When Cd0.5Zn0.5S0.5Se0.5 (wurtzite, P63mc) is measured, the band gap is 2.45 eV (film, 300 K, optical transmission). With PBE0, we obtain for ordered Cd$_{0.5}$Zn$_{0.5}$S$_{0.5}$Se$_{0.5}$ [Pmm2] (ε$_{biax}$ = +2.4% in the (001) plane) a calculated band gap of 2.7 eV.

Calculations on Co$_2$Al$_2$Si [P$\bar{3}$m1] (-1% uniaxial strain parallel to [0001]) with PBEsol yield a calculated band gap of 0.0 eV.

With PET-OMat-S (machine-learned potential), we obtain for Mg$_4$PdIn [I422] a volume of 21 Å³/atom.

With TPSS, we obtain for Ti3Ru [Pm-3n] a density of states within about 0.2 eV of the Fermi level of 1.456 states/eV per atom.

With r²SCAN+rVV10, we obtain for SrAg2PbCl6 [R-3] (+1.5% uniaxial strain along [1-100], other dimensions held) a calculated band gap of 3.7 eV.

Calculations on V$_6$AlSb [Pm$\bar{3}$] with WC yield a density of states within about 0.2 eV of the Fermi level of 1.609 states/eV per atom.

With PET-OMat-S (machine-learned potential), we obtain for ordered Mg$_{1.5}$Zn$_{0.5}$In [P4/mmm] (remark: doubtful: it relaxed to a cell whose proportions differ from the given one's by over 8%) an energy of formation of -0.1 eV/atom.

With PBEsol, we obtain for AgInGe$_2$O$_6$ [R3] (remark: without LO-TO splitting) a top optical phonon of 682 cm-1.